{"formula": "Ni5PtFeMn", "sg": "Immm, No. 71", "xc": "PET-OMat-S (machine-learned potential)", "bulk modulus [GPa]": 179}
{"formula": "Si7C", "sg": "P-43m, No. 215", "xc": "optB88-vdW", "D(E) averaged from about 0.2 eV below to about 0.2 eV above EF [states/eV per atom]": 0.037}
{"formula": "cubic TiPbO3", "sg": "Pm-3m, No. 221", "case": "relaxed from Pmmm", "xc": "vdW-DF-C09", "volume [A^3/atom]": 12, "experimental value": "TiPbO3 (P4mm): volume 12.62 Å³/atom (298 K, diffraction)"}
{"formula": "Li2NbSbO6", "sg": "R3", "case": "R3 order with 100% unlike pairs", "xc": "HSE06@PBE", "calculated band gap Eg [eV]": 4.9}
{"formula": "Al2PAs", "sg": "R3m, No. 160", "xc": "PBE+D3", "calculated band gap Eg [eV]": 1.4}
{"formula": "Al4AsPS3", "sg": "P-6m2, No. 187", "xc": "PBE", "lattice constant a [Å]": 7.569, "lattice parameter c [Å]": 3.572, "density [g/cc]": 2.904, "avg. NN distance rNN [Å]": 2.430}
{"formula": "In2Li", "sg": "P-3m1, No. 164", "xc": "r2SCAN", "E_f [eV/atom]": -0.2}
{"formula": "Bi4Fe2Nd9Tm3", "sg": "Pm, No. 6", "xc": "PBE", "lattice constant a [Å]": 8.627, "b [Å]": 4.178, "lattice parameter c [Å]": 14.87, "conventional unit cell angle β [deg]": 90.10}